compound  symmetry  case  measured  functional  remark  volume [Å³ per atom]
SSb2Te2  #160  -  -  DFT (LDA)  -  28.0
GeCr2SiSe6  R3  -  -  DFT (LDA)  -  20.9
InSSeTl  #160  -  -  DFT-PBEsol  -  24.8
FeLiO4Pd2  #12  +2% biaxial strain parallel to (010)  -  DFT-PBE  -  10.9
Y2ScAlN4  P2/m  at 6 GPa  -  SevenNet-l3i5 (machine-learned potential)  -  12.1
AlN  #194  under uniaxial strain of +1.5% in the [11-20] direction  unstrained AlN (P63mc): volume 10.43 Å³/atom (diffraction)  PET-MAD-S 1.6 (machine-learned potential)  -  8.5
TiTaNb2N4  P4/mmm  at 1.5 GPa  -  optB86b-vdW  -  10.5
As3F3Ga2In2  #146  -  -  PET-MAD-S 1.6 (machine-learned potential)  -  22.2
In6NP3Sb2  #156  under uniaxial strain of -1.6% in the [1-100] direction  -  PET-OMat-S (machine-learned potential)  -  27.5
AgBr2F2Sb  #99  -  -  DFT (LDA)  doubtful: it relaxed to a cell whose proportions differ from the given one's by over 8%  18.1
Mo7Ti  #12  under uniaxial strain of -3% in the [001] direction  -  PET-OMAD-S (machine-learned potential)  -  15.2
4H-ZnS  P63mc  +1.6% biaxial strain in the (10-10) plane  unstrained ZnS (4-layer polytype, P63mc): volume 19.81 Å³/atom (diffraction)  PET-OMat-S+D3(BJ) (machine-learned potential)  -  19.8
PbSi5C3Ge3  P3m1  -  -  PET-OMat-S (machine-learned potential)  -  16.1
CHfO6Si  #1  -  -  DFT-PBEsol  -  11.8
OTi  #189  -  OTi (Fm-3m): volume 9.11 Å³/atom (diffraction)  GFN1-xTB (tight binding)  -  10.1
Na2S6TeV3  #189  -  -  DFT-r2SCAN  -  18.9
Mg3Sb  #221  -  -  PET-OMAD-S (machine-learned potential)  -  22.4
C2GeSi4Sn  #6  +1.5% biaxial strain parallel to (100)  -  GFN1-xTB (tight binding)  -  16.9
AlC3Nb4 MAX phase  -  at 8 GPa  -  revTPSS  -  12.4
HfSe8SiZr2  #160  at 4 GPa  -  DFT-PBEsol  -  20.0
calcite-type BO3V  -  -0.5% biaxial strain parallel to (0001)  unstrained BO3V (R-3c): volume 8.64 Å³/atom (diffraction)  DFT-PBE  -  9.1
CsNiCl3-type Br3CdCs  -  -  Br3CdCs (P63mc): volume 34.87 Å³/atom (293 K, diffraction)  PET-OMAD-S (machine-learned potential)  -  33.7
HfSi2C3  P63mc  -  -  DFT-PBEsol  -  12.0
alpha-Zr  #194  -  volume 23.28 Å³/atom (diffraction)  DFT-r2SCAN  -  23.5